Computed values

r²SCAN gives In<sub>2</sub>O<sub>6</sub>TiZn in No. 146 (uniaxially strained by -3% along [0001]) a unit-cell parameter a of 5.343 angstrom, a unit-cell edge length c of 13.77 angstrom, a crystallographic density D<sub>x</sub> of 6.419 g/cm³, a mean nearest-neighbour distance of 1.973 angstrom, a minimum distance from Zn to its nearest neighbors of 1.986 angstrom and a longest Zn bond length in the first coordination shell of 1.986 angstrom.
r2SCAN+D3(BJ) gives 1T-tantalum disulfide in No. 164 (uniaxially strained by +1.2% along [11-20]) a unit-cell parameter a of 3.366 angstrom, a unit-cell edge length c of 5.913 angstrom, a crystallographic density D<sub>x</sub> of 6.964 g/cm³, a mean nearest-neighbour distance of 2.463 angstrom, a minimum distance from S to its nearest neighbors of 2.463 angstrom and a longest S bond length in the first coordination shell of 2.469 angstrom. When unstrained TaS2 (1s, P-3m1) is measured, the density is 7.1 g/cm³ (pycnometry). When unstrained TaS2 (P-3m1) is measured, a = 3.366, c = 5.898 Å (powder XRD refinement).
GGA-PBEsol gives Cu<sub>5</sub>Sn in No. 12 a unit-cell parameter a of 8.281 angstrom, a b lattice parameter of 3.729 angstrom, a unit-cell edge length c of 5.307 angstrom, a crystallographic density D<sub>x</sub> of 9.315 g/cm³, a mean nearest-neighbour distance of 2.533 angstrom and an angle β between the conventional lattice vectors a and c of 108.3 deg.
HSE gives Al<sub>3</sub>As<sub>3</sub>Ga<sub>2</sub>Sb<sub>2</sub> in No. 44 a unit-cell parameter a of 4.154 angstrom, a b lattice parameter of 4.158 angstrom, a unit-cell edge length c of 29.36 angstrom, a crystallographic density D<sub>x</sub> of 4.510 g/cm³, a mean nearest-neighbour distance of 2.531 angstrom and a minimum distance from As to its nearest neighbors of 2.486 angstrom.
r²SCAN gives indium vanadate-III a unit-cell parameter a of 5.745 angstrom, a b lattice parameter of 8.523 angstrom, a unit-cell edge length c of 6.644 angstrom, a crystallographic density D<sub>x</sub> of 4.691 g/cm³, a mean nearest-neighbour distance of 1.776 angstrom and a shortest interatomic distance involving In of 2.136 angstrom. In the lab, it shows a = 5.758, b = 8.53, c = 6.587 Å (powder X-ray diffraction, on the paper's own axes). In the lab, InVO4 (phase not stated) shows a density of 4.61 g/cm³ (crystalline phase).
GGA-PBEsol gives CaIn<sub>3</sub> in No. 221 a unit-cell parameter a of 4.635 angstrom, a crystallographic density D<sub>x</sub> of 6.411 g/cm³ and a mean nearest-neighbour distance of 3.278 angstrom.
r2SCAN+rVV10 gives 2H-tungsten ditelluride (+2.4% isotropic strain within the (0001) plane) a unit-cell parameter a of 3.624 angstrom, a unit-cell edge length c of 14.05 angstrom, a crystallographic density D<sub>x</sub> of 9.127 g/cm³, a mean nearest-neighbour distance of 2.739 angstrom, a minimum distance from W to its nearest neighbors of 2.739 angstrom and a longest W bond length in the first coordination shell of 2.739 angstrom. In experiments on unstrained WTe2 (orthorhombic, Pmn21), the density is 9.43 g/cm³ (298 K).
r²SCAN predicts that MgSSe<sub>3</sub>Zn<sub>3</sub> in No. 25 has a unit-cell parameter a of 3.999 angstrom, a b lattice parameter of 8.040 angstrom, a unit-cell edge length c of 5.653 angstrom, a crystallographic density D<sub>x</sub> of 4.471 g/cm³, a mean nearest-neighbour distance of 2.419 angstrom and a mean Se–neighbor distance (4 nearest neighbors) of 2.484 angstrom.